First-principles data

HfMoMnCo3Zn2 (space group Pmm2) by r2SCAN -> V/N 13.4 A^3/atom
NbSn₂ (space group I4/mcm) by r²SCAN+rVV10 -> V/N 22.2 A^3/atom; vs observed: NbSn2 (Fddd): volume = 22.12 Å³/atom (diffraction)
PdGe (space group P2₁3) by r2SCAN -> V/N 15.7 A^3/atom; vs observed: PdGe (Pnma): volume = 15.75 Å³/atom (diffraction)
Nb4B (space group R-3m) by r2SCAN -> V/N 16.1 A^3/atom
Ca₂ZrS₄ (space group Cmmm) by r²SCAN+rVV10 -> V/N 24.7 A^3/atom
brannerite-type ZnV₂O₆ by r²SCAN+U -> V/N 11.1 A^3/atom; vs observed: ZnV2O6 (C2): volume = 11.07 Å³/atom (diffraction)
SrCoO2 (space group I-42d) by r²SCAN+U -> V/N 14.1 A^3/atom
InGa3Sb4 (space group I-42m) by r²SCAN+rVV10 -> V/N 29.9 A^3/atom
NiPd2Ag (space group P4/mmm) by r2SCAN -> V/N 14.5 A^3/atom
GeTc2O6 (space group P42/mnm) by HSE06 -> V/N 10.4 A^3/atom
NiTiF6 (space group P-31m) by r²SCAN+rVV10 -> V/N 12.1 A^3/atom
Mn₃OsB (space group P4mm) by r2SCAN -> V/N 12.0 A^3/atom
Li₂BeCl₄ (space group Fd3̄m) by r²SCAN0 -> V/N 17.4 A^3/atom
Ir₂O₃F (space group P321) by r2SCAN -> V/N 10.9 A^3/atom
zinc-blende HgSe (space group F4̄3m) by r²SCAN+rVV10 -> V/N 29.0 A^3/atom; vs observed: volume = 28.07 Å³/atom (diffraction)
InGa3Se6 (space group P31) by r²SCAN+rVV10 -> V/N 25.8 A^3/atom